Simulation summary

compound  symmetry  theory  bulk modulus [GPa]  experimental value
AuSiP  R3m  r2SCAN+rVV10  91  -
Sr2Sb2O7  Imma  r2SCAN  149  -
perovskite SrCeO3  -  PBEsol  122  bulk modulus 110.1 GPa (orthorhombic perovskite (Pbnm), powder, equation of state)
ScRu3Al2  P-3m1  PBEsol  194  -
CaIr2GaSi  No. 107  r2SCAN  133  -
Zr2Fe3Ge  No. 194  r2SCAN  135  -
Y3SiSe2  No. 71  r2SCAN  76  -
SnV4O12  P-1  r2SCAN+rVV10  90  -
Y4SbSe3  R-3m  r2SCAN  77  -
Sr2Cu3Ga5  No. 72  r2SCAN  70  -
Nb8Fe  No. 139  r2SCAN  168  -
HfZr2O  No. 52  r2SCAN  146  -
Cu7Ag  No. 47  r2SCAN  151  -
NaCu4As2  No. 166  r2SCAN+rVV10  66  -
NaBa2O  No. 67  r2SCAN  10  -
Ca2ZnAsN  P21/m  r2SCAN+rVV10  67  -